K₄TiMn₂As₄ (I-42m) | r2SCANh | magnetization M: 0.00 Bohr magnetons per atom
AgBr₂ (C2/m) | HSEsol | mean atomic volume: 29.8 Å^3/atom
RbTlF₄ (P4/mmm) | HSE | calculated energy band gap: 3.91 eV
CsPb2Nb3O10 (P4/mmm) | GGA-PBE | ΔH_f: -2.27 eV/atom
olivine lithium manganese arsenate | r2SCAN+U | ΔH_f: -1.95 eV/atom
SrAg₆O₈ (Pm-3) | r²SCAN | crystal density: 6.90 g/cm3 | formation energy ΔE_cp relative to the most competing phases: 75 meV atom⁻¹ | cohesive energy: 3.31 eV/atom | density of states at the Fermi energy: 0.36 per eV per atom
Y₂RuZn₃ (P2₁/m) | r²SCAN | mean atomic volume: 19.2 Å^3/atom
europium(II) phosphate (P-3m1) | r²SCAN | crystal density: 6.07 g/cm3 | cohesive energy: 5.80 eV/atom
YGeTe (P4/nmm) | r²SCAN | G: 36 GPa | elastic modulus: 90 GPa
LiMgF₃ (R-3) | PBE0 | ΔH_f: -3.42 eV/atom
LaFeSiO₅ (C2/c) | r2SCAN+U | mean atomic volume: 12.2 Å^3/atom
α-lithium nitridovanadate | the RPA on formation and cohesion (on PBEsol's orbitals) | E_f (RPA): -0.81 eV/atom | atomisation energy per atom within the random phase approximation (RPA): 3.69 eV/atom
AgBiP2Se6 (R3) | vdW-DF-cx | mean atomic volume: 24.9 Å^3/atom [experiment: AgBiP2Se6 (R-3): volume 25.30 Å³/atom (293 K, diffraction)]
LiSmSn2 (Cmcm) | GGA-PBEsol | f → unoccupied band transition energy within Hubbard-I: 6.3 eV
Ni₂BH (I4/mcm) | r²SCAN | mean atomic volume: 7.0 Å^3/atom
Cs2MoSe4 (Pnma) | r2SCAN+rVV10 | magnetization M: 0.00 Bohr magnetons per atom
lithium gallium hydride (I-4) | r²SCAN | crystal density: 1.59 g/cm3 | formation energy ΔE_cp relative to the most competing phases: 23 meV atom⁻¹ | cohesive energy: 2.43 eV/atom
Na₅Mn₄Fe₂Sb₆ (P1) | r²SCAN | ΔH_f: -0.34 eV/atom
Ag₃F₁₃ (P-1) | GGA-PBE | calculated energy band gap: 0.12 eV
ThTe₂I₂ (C2/m) | HSE | calculated min. direct gap: 1.49 eV
TlBi₂O₄Br (P4/mmm) | r2SCANh | ΔH_f: -1.11 eV/atom
Ni10Rh3H5 (C2/m) | r²SCAN | calculated energy band gap: 0.00 eV
LuPtHg (P63/mmc) | r²SCAN | mean atomic volume: 20.6 Å^3/atom
Cs₂NaAuBr₆ (I4/mmm) | HSEsol | mean atomic volume: 34.6 Å^3/atom
ordered Cd₀.₇₅Zn₀.₂₅S (P-43m) | r²SCAN | ion-clamped dielectric constant (r²SCAN): 5.52
sulfur dioxide (Aea2) | rev-vdW-DF2 | crystal density: 1.99 g/cm3 | formation energy ΔE_cp relative to the most competing phases: -88 meV atom⁻¹ [experiment: SO2 (phase not stated): density 1.9 g/cm³]
KCrVO6 (P-1) | r2SCAN+rVV10 | calculated energy band gap: 2.15 eV
CsAuSe (Cmcm) | r2SCAN+rVV10 | crystal density: 6.49 g/cm3 | formation energy ΔE_cp relative to the most competing phases: -35 meV atom⁻¹ | cohesive energy: 3.29 eV/atom
V₂Ru₄SiAs (P4/mmm) | r²SCAN | bulk modulus K: 253 GPa
(S₂N₂)(SF₂)₂ (C2/m) | r2SCAN+D4 | crystal density: 1.93 g/cm3
lithium ferrite (Imma) | r2SCAN+U | magnetization M: 0.36 Bohr magnetons per atom [experiment: Li0.5Fe2.5O4 (alloy, spinel): saturation moment per atom 0.371 μB]
Fe3O2F5 (C2) | r2SCAN+U | mean atomic volume: 11.3 Å^3/atom